DFT results

Q: What does PBE give for hexagonal ordered MnSe<sub>0.5</sub>Te<sub>0.5</sub> (space group P-6m2) (+1.6% biaxial strain in the (0001) plane, other dimensions held)?
A: The largest spin moment on one atom is 3.940 μB, the energy relative to the unstrained cell is 2.880 meV/atom and the mean in-plane stress, positive in tension is 1.781 GPa.

Task: estimate the MACE-MPA-0+D3(BJ) (machine-learned potential) result for rhombohedral In<sub>4</sub>TeSe<sub>2</sub>S (space group R3m).
Answer: volume 30.4 Å³ per atom

Experiment gives BaBrI (Pnma) at ambient pressure an optical gap of 5.3 eV (78 K).
Q: What does PBE0 give for BaBrI (space group F-43m) (at 4 GPa)?
A: The calculated band gap is 5.72 eV.

Task: estimate the PBE result for hexagonal strontium hafnium ruthenium silicide SrHfRu<sub>6</sub>Si<sub>4</sub> (space group P6/mmm).
Answer: calculated band gap 0.00 eV

Task: estimate the MACE-MPA-0 (machine-learned potential) result for rhombohedral magnesium tin oxide Mg<sub>4</sub>SnO<sub>5</sub> (space group R-3m).
Answer: shear modulus (Hill average) 55.47 GPa, Young's modulus (Hill average) 146.6 GPa, elastic constant C11 249.0 GPa, elastic constant C12 87.31 GPa, elastic constant C13 66.82 GPa and elastic constant C33 294.8 GPa

Task: estimate the PET-OMat-S (machine-learned potential) result for rhombohedral AgNiAsCl (space group R3m).
Answer: bulk modulus 61 GPa

Q: What does LDA give for HfTi3Si8 (space group C222) (+2% biaxial strain in the (001) plane)?
A: The longest distance from Si to its first shell of neighbours is 3.319 Å and the strain normal to the (001) plane is -0.793 %.

Measurements on Cu2ZnGeS4 (I-42m) find a band gap of 2.25 eV (stannite, 300 K, direct).
Task: estimate the optB88-vdW result for stannite-type copper zinc germanium sulfide.
Answer: calculated band gap 0.35 eV

Q: What does r2SCAN give for monoclinic ordered Nb<sub>0.5</sub>Ta<sub>0.5</sub>W (space group P2/m)?
A: The density of states within about 0.2 eV of the Fermi level is 0.723 states/eV per atom and the mean Fermi velocity is 5.564 10⁵ m/s.

Task: estimate the PBEsol result for monoclinic Ge<sub>2</sub>SiN<sub>4</sub> (space group Pm) (+1% biaxial strain in the (001) plane).
Answer: longest distance from N to its first shell of neighbours 1.879 Å and strain normal to the (001) plane -0.807 %

Q: What does PBEsol give for MnNi2Si (space group Pm-3m) (remark: not the ground state; doubtful)?
A: The net magnetic moment is 0.98 μB per atom.

In the lab, PbTiO3 (macedonite, P4mm) shows a formation enthalpy of -1198.7 kJ/mol (298.15 K).
Q: What does LDA give for cubic PbTiO3 (space group Pm-3m)?
A: The formation energy is -2.67 eV per atom.

Task: estimate the MACE-MPA-0 (machine-learned potential) result for hexagonal tantalum chromium nitride TaCr<sub>5</sub>N<sub>6</sub> (space group P-6m2) (+3% biaxial strain in the (0001) plane).
Answer: volume 9.1 Å³ per atom

Task: estimate the PBEsol result for Sr2TiZrO6 (space group P4/mmm).
Answer: calculated band gap 2.34 eV

Q: What does PET-MAD-S 1.6 (machine-learned potential) give for tetragonal ordered Ge<sub>2.5</sub>Si<sub>0.5</sub>N<sub>4</sub> (space group I-4) (remark: without LO-TO splitting)?
A: The highest zone-center phonon frequency is 882 cm⁻¹.

Task: estimate the SevenNet-l3i5 (machine-learned potential) result for Hg2Mg2S3Se (space group P3m1).
Answer: volume 26.1 Å³ per atom

Task: estimate the SevenNet-l3i5 (machine-learned potential) result for monoclinic hafnium tantalum tungsten carbide Hf<sub>2</sub>Ta<sub>3</sub>WC<sub>6</sub> (space group C2) (remark: without LO-TO splitting).
Answer: highest zone-center phonon frequency 659 cm⁻¹

Q: What does RPBE give for Ti3PtSi4 (space group Pm) (-1.5% uniaxial strain along [001])?
A: The density of states within about 0.2 eV of the Fermi level is 0.627 states/eV per atom.

Task: estimate the PBEsol result for trigonal lead zinc telluride PbZnTe<sub>2</sub> (space group P3m1).
Answer: formation energy -0.24 eV per atom

Q: What does PBEsol give for trigonal ordered CdS<sub>0.5</sub>Se<sub>0.5</sub> (space group P3m1) (+1.5% uniaxial strain along [0001])?
A: The calculated smallest direct gap is 0.607 eV.

Q: What does GLLB-SC give for orthorhombic strontium hafnium titanium oxide Sr<sub>2</sub>HfTiO<sub>6</sub> (space group Amm2) (+1.5% biaxial strain in the (001) plane)?
A: The mean electron effective mass is 2.60 electron masses.

Task: estimate the GW (G0W0 from PBE) result for trigonal aluminum copper gallium oxide AlCu<sub>2</sub>GaO<sub>4</sub> (space group P-3m1).
Answer: calculated smallest direct gap 2.997 eV

Q: What does PBEsol give for orthorhombic potassium bismuth hafnium oxide KBiHf<sub>2</sub>O<sub>6</sub> (space group Pmm2) (at 7.5 GPa)?
A: The volume is 13.4 Å³ per atom.

Task: estimate the HSEsol result for tetragonal Cs<sub>2</sub>ZrBrI<sub>5</sub> (space group I4mm).
Answer: calculated band gap 2.38 eV